| crystal | space group | system | method | remark | maximum zone-center phonon frequency (no LO-TO splitting) [cm-1] | experiment |
|---|---|---|---|---|---|---|
| Ti$_{4}$RuRh | P4/mmm, no. 123 | - | PET-OMat-S (machine-learned potential) | without LO-TO splitting | 334 | - |
| Al$_{2}$CS | I$\bar{4}$2d, no. 122 | - | SevenNet-l3i5 (machine-learned potential) | without LO-TO splitting | 678 | - |
| Pb$_{3}$HgTe$_{4}$ | P$\bar{4}$3m, no. 215 | - | SevenNet-l3i5 (machine-learned potential) | without LO-TO splitting | 103 | - |
| C$_{5}$H$_{9}$NO$_{3}$S | P1, no. 1 | at 4.5 GPa | r²SCAN+D3(BJ) | without LO-TO splitting | 3442 | C5H9NO3S (P1) at ambient pressure: highest zone-centre phonon = 3390 cm⁻¹ (FTIR) |
| Ti$_{4}$AlSiC$_{2}$ | P$\bar{6}$m2, no. 187 | - | PET-OMat-S (machine-learned potential) | without LO-TO splitting | 636 | - |
| yttrium monobismuthide | Pm$\bar{3}$m, no. 221 | - | DFT (PBEsol) | without LO-TO splitting | 99 | - |
| BaPdLiGa | R3m, no. 160 | - | DFT (PBEsol) | without LO-TO splitting | 371 | - |
| MnCo$_{3}$Pd$_{2}$Ni$_{2}$ | P$\bar{4}$m2, no. 115 | - | DFT-LDA | without LO-TO splitting | 270 | - |
| W$_{7}$Rh$_{6}$ | R$\bar{3}$m, no. 166 | - | SevenNet-0 (machine-learned potential) | without LO-TO splitting | 340 | - |
| InGaAlN$_{3}$ | P3m1, no. 156 | - | DFT (PBEsol) | without LO-TO splitting | 741 | - |
| VZnCd$_{2}$In$_{3}$ | C2/m, no. 12 | - | SevenNet-l3i5 (machine-learned potential) | without LO-TO splitting | 171 | - |
| Cs2UO4 | I4/mmm | - | DFT (PBEsol) | without LO-TO splitting | 661 | - |